First-principles data

| Compound | Symmetry | Case | Theory | Average volume per atom [Å3/atom] | experimental value |
|---|---|---|---|---|---|
| In3GaSe4 | P3m1 | - | MACE-MPA-0+D3(BJ) (machine-learned potential) | 28.9 | - |
| Au₃Bi₂In₃N₂ | P4mm | - | PET-MAD-S 1.6 (machine-learned potential) | 21.4 | - |
| BaFSbZn | P4/nmm | - | LAK | 25.2 | volume = 24.08 Å³/atom (293 K, diffraction) |
| HfS₅SeSn₂ | P3m1 | - | PBE+D3(BJ) | 22.7 | - |
| C₂NbSi | P3m1 | P3m1 chemical order, 38% hetero-pairs | PET-OMAD-S (machine-learned potential) | 12.2 | - |
| PtNi3Al4 | P4/mmm | -3% uniaxial strain along [110] | PBEsol | 12.3 | - |
| ordered Ta₀.₄Nb₀.₆C | R-3m | - | PET-MAD-S 1.6 (machine-learned potential) | 11.3 | - |
| HfNb₂O₉Pb₃ | Cmmm | (001) biaxial strain, ε = +1% | r2SCAN | 13.8 | - |
| Mg4TeSSe2 | Pm | - | MACE-MPA-0 (machine-learned potential) | 27.9 | - |
| Hf₃Pt | P6₃/mmc | - | PBEsol | 19.3 | - |
| BLaPt₃ | P6/mmm | - | MACE-MPA-0 (machine-learned potential) | 17.2 | - |
| ReSe₄Zr | P-6m2 | +1.6% uniaxial deformation along [11-20] | PBE+D3(BJ) | 21.9 | - |
| Ge₃SiSn₂ | Cm | - | PET-OMat-S (machine-learned potential) | 27.2 | - |
| α-quartz SiO2 | P3221 | -2% biaxial strain in the (0001) plane | PET-MAD-S 1.6 (machine-learned potential) | 12.2 | unstrained SiO2 (P3221): volume = 12.56 Å³/atom (298 K, diffraction) |
| MoRu | P-6m2 | +1.2% biaxial strain in the (0001) plane | r²SCAN+SOC | 14.8 | - |
| MnRbSb | P4/nmm | (001) biaxial strain, ε = +3% | SevenNet-0 (machine-learned potential) | 34.1 | unstrained MnRbSb (P4/nmm): volume = 31.60 Å³/atom (diffraction) |